Computed values

Formula & Symmetry & Case & expt. & Functional & Remark & Result \\
\hline
trigonal MgO6Zn5 & P3m1 & +1% (0001) biaxial strain & - & CHGNet 0.3.0+D3(BJ) (machine-learned potential) & - & E_strained − E_unstrained 1.295 meV atom⁻¹; half-trace of the in-plane stress tensor (compression negative) 1.690 GPa \\
rhombohedral BGaSb2 & R3m & - & - & DFT (LDA) & - & density of states within about 0.2 eV of the Fermi energy 0.049 states/eV per atom \\
tetragonal LiMgPt6 & P4/mmm & - & - & DFT-r2SCAN & - & density of states within about 0.2 eV of the Fermi energy 0.716 states/eV per atom \\
rhombohedral AlCu & R-3m & [0001] axis strained uniaxially by +1.2% & unstrained AlCu (C2/m): volume = 14.03 Å³/atom (diffraction) & DFT-PBEsol & - & atomic volume 13.4 Å3/atom \\
trigonal CdSeSnTe & P3m1 & - & - & PET-OMat-S (machine-learned potential) & - & elastic stiffness coefficient c44 10.82 GPa; Poisson's ratio (Hill) 0.363; polycrystalline longitudinal elastic wave velocity vl 2.720 km s⁻¹; polycrystalline shear wave velocity 1.262 km s⁻¹; Debye temperature derived from elastic moduli 128.8 K \\
orthorhombic BaCaO6Zr2 & Amm2 & - & - & MACE-MPA-0 (machine-learned potential) & - & formation energy per atom -3.33 eV per atom \\
tetragonal AlGa2P3 & I-4m2 & keeping the Ga2AlAs3 lattice & - & DFT (LDA) & - & Debye temperature derived from elastic moduli 447.7 K \\
O2Sn & - & 2D sheet, ΔL/L0 = +2% along the in-plane direction orthogonal to a shortest lattice vector, other dimensions clamped & - & vdW-DF2 & - & calculated lowest direct band-gap energy E_dir 2.065 eV \\
Li3SbO4 & Pmn21 & - & - & RPBE & doubtful & hole effective mass mh* harmonically averaged over directions 3.140 mₑ \\
LaYCr2O6 & R3 & - & - & MACE-MPA-0 (machine-learned potential) & - & lowest zone-centre optic mode frequency (negative when imaginary) 101.3 cm-1 \\
trigonal C5Si3Ti2 & P3m1 & +2.4% strain along [1-100], no Poisson relaxation & - & DFT-PBE & - & calculated E_gap 1.02 eV \\
monoclinic B3Pt4 & C2/c & - & - & DFT-PBEsol & - & atomic volume 11.6 Å3/atom \\
hexagonal MoP & P-6m2 & +1.6% strain along [0001], no Poisson relaxation & - & DFT-r2SCAN & - & density of states within about 0.2 eV of the Fermi energy 0.376 states/eV per atom; average Fermi velocity 6.344 10⁵ m/s; E_strained − E_unstrained 5.636 meV atom⁻¹; uniaxial stress (tension positive) 7.691 GPa \\
monoclinic MnReS4 & P2/m & - & - & LAK & - & density of states within about 0.2 eV of the Fermi energy 0.266 states/eV per atom; near-EF spin polarization -26.68 %; maximum site-projected spin moment 1.307 μB \\
ClNZr & - & 2D sheet, -1.2% in-plane biaxial strain & - & CHGNet 0.3.0 (machine-learned potential) & - & lowest zone-centre optic mode frequency (negative when imaginary) 44.25 cm-1 \\
Pt4IrAl3 & P3m1 & - & - & DFT-PBEsol & - & atomic volume 14.6 Å3/atom \\
3C-SiC & F-43m & - & volume = 10.35 Å³/atom (diffraction) & WC & - & atomic volume 10.5 Å3/atom \\
tetragonal N8Si5Zr & I-4 & -1.5% (001) biaxial strain & - & GFN1-xTB (tight binding) & - & calculated lowest direct band-gap energy E_dir 1.860 eV \\
monoclinic SSeSn4Te2 & Pm & keeping the Ge4SSeTe2 lattice & - & rev-vdW-DF2 & - & mean nearest-neighbour distance 2.782 Å; avg. NN distance at the Sn site (3 neighbors) 2.819 Å \\
hexagonal GeIn6S & P-6m2 & at p = 0.5 GPa & - & MACE-MPA-0 (machine-learned potential) & - & atomic volume 30.5 Å3/atom \\
monoclinic Ge3Pb & Cm & - & - & DFT-r2SCAN & doubtful: it includes the strain energy of another functional's geometry & formation energy per atom 0.16 eV per atom \\
tetragonal CdH2Li & P4/mmm & at p = 5 GPa & - & DFT-PBEsol & - & density of states within about 0.2 eV of the Fermi energy 0.158 states/eV per atom; average Fermi velocity 9.696 10⁵ m/s \\
Mo3FeN4 & P2/m & +3% uniaxial strain along [010] & - & DFT-PBE & - & first-shell N bond distance (max.) 2.191 Å; ⟨ε⊥⟩ -0.788 % \\
tetragonal GeO4Ti & P-421m & +0.8% (001) biaxial strain & - & rigid-ion Morse (force field) & - & E_strained − E_unstrained 1.767 meV atom⁻¹; half-trace of the in-plane stress tensor (compression negative) 3.491 GPa \\
rhombohedral ordered AlP0.5As0.5 & R3m & [0001] axis strained uniaxially by +1.5% & - & DFT-PBEsol & - & lowest zone-centre optic mode frequency (negative when imaginary) 87.78 cm-1; mean electronic dielectric constant ε∞ 8.940 \\
cubic BaO3Ti & - & [110] axis strained uniaxially by -0.5% & - & PW91+U & doubtful & hole effective mass mh* harmonically averaged over directions 1.143 mₑ \\
orthorhombic ordered Hf0.25Ti0.75N & Cmmm & +2% (100) biaxial strain & - & GFN1-xTB (tight binding) & - & E_strained − E_unstrained 10.39 meV atom⁻¹; half-trace of the in-plane stress tensor (compression negative) 7.744 GPa \\
tetragonal O2Sc2Te & I4/mmm & - & - & DFT-PBE & without LO-TO splitting & highest-frequency Γ mode without LO–TO splitting 538 cm-1 \\
orthorhombic CdMnO7Ta2 & Ima2 & - & - & PBE+U & - & net magnetization 0.00 μ_B/atom \\
monoclinic BiSe2 & C2/m & keeping the BiS2 lattice & - & TPSS & - & calculated E_gap 0.28 eV \\
rhombohedral ordered Mg0.75Zn0.25O & R-3m & [0001] axis strained uniaxially by +1% & - & DFT-PBE & - & a-axis length 3.020 Å; cell parameter along the c axis 29.88 Å; density 4.271 g/cm^3; mean nearest-neighbour distance 2.134 Å; shortest O nearest-neighbour distance 2.121 Å; first-shell O bond distance (max.) 2.171 Å \\
Ni2In-type Mn2Sn & - & - & - & revTPSS & - & near-EF spin polarization -2.91 %; maximum site-projected spin moment 3.103 μB \\